| Crystal | Symmetry | Case | Method | Calculated band gap [eV] | experiment |
|---|---|---|---|---|---|
| ordered Mg0.25Zn0.75O | Pm | strained +0.75% in shear between [001] and [100] | PBE0@PBE | 3.85 | Mg0.25Zn0.75O (alloy, wurtzite, P63mc): band gap 3.8 eV (film, 300 K, optical absorption) |